Simulation summary

Bi₂Se₃ (space group No. 167) was studied in r2SCAN+rVV10, where its heat of formation equals -0.36 eV atom⁻¹. In experiments on Bi2Se3 (tetradymite type, R-3m), the formation enthalpy is -140 kJ/mol (273 K). Ta₂Ir (space group No. 194) was studied in r2SCAN, where its heat of formation equals -0.33 eV atom⁻¹. TiTa₂Os₅ (space group No. 123) was studied in PBE, where its heat of formation equals -0.09 eV atom⁻¹. B33 HfNi (space group No. 63) was studied in r2SCAN, where its heat of formation equals -0.50 eV atom⁻¹. In experiments on HfNi (Cmcm), the formation enthalpy is -96.7 kJ/mol (by direct synthesis calorimetry). Th₂Pt₂Sn (space group No. 65) was studied in r2SCAN, where its heat of formation equals -1.16 eV atom⁻¹. Within PBE, ScCoAl (space group No. 63) is found to have a heat of formation of -0.49 eV atom⁻¹. Within r2SCAN+U, Li₃Fe₂PdF₁₂ (space group No. 109) is found to have a heat of formation of -2.56 eV atom⁻¹. AcSI (space group No. 129) was studied in r2SCAN, where its heat of formation equals -2.27 eV atom⁻¹.